Simulation summary

Formula  Symmetry  System  Functional  Calculated VBM–CBM gap [eV]  observed
Ga4AlN5  Imm2  -  DFT-HSE06  3.40  Al0.2Ga0.8N (alloy, wurtzite, P63mc): band gap 3.88 eV (film, 295 K, optical transmission)
orthorhombic GaYMgO4  Imma, no. 74  -  DFT-HSE06  4.34  -
monoclinic LiO8  C2, no. 5  -2.4% biaxial strain in the (001) plane  DFT-HSE06  0.00  -
TiPtS2Se2  C2/m  -  vdW-DF-cx  0.00  -